{"compound": "titanium sulfide TiS3", "space_group": "P2_1/m", "method": "Boltzmann equation in r2SCAN+D4", "share of the lattice thermal conductivity that is tunnelling between modes at 300 K by the Boltzmann equation in r2SCAN [%]": 2.14, "mean lattice thermal conductivity at 300 K by the Boltzmann equation in r2SCAN [W/(m K)]": 8.57, "mean width of the phonons, as a share of their frequency, in r2SCAN with dispersion forces at 300 K [%]": 2.5, "lattice thermal conductivity in its worst direction at 300 K by the Boltzmann equation in r2SCAN [W/(m K)]": 1.49, "ratio of the lattice thermal conductivity in r2SCAN with dispersion forces at 300 K in the best direction to that in the worst": 11.1, "expt.": "thermal conductivity = 3.5 W/(m K) (polycrystal, 95% dense, laser flash diffusivity from 323 K)"}
{"compound": "calcium zinc sulfide Ca3ZnS4", "space_group": "P-43m", "method": "Boltzmann equation in r2SCAN", "share of the lattice thermal conductivity that is tunnelling between modes at 300 K by the Boltzmann equation in r2SCAN [%]": 4.78, "ratio of the best direction's lattice thermal conductivity to the worst's at 300 K by the Boltzmann equation in r2SCAN": 1.00, "lattice thermal conductivity in its worst direction at 300 K by the Boltzmann equation in r2SCAN [W/(m K)]": 5.53, "mean width of the phonons, as a share of their frequency, at 300 K by the Boltzmann equation in r2SCAN [%]": 1.58, "mean lattice thermal conductivity in r2SCAN at 300 K [W/(m K)]": 5.5}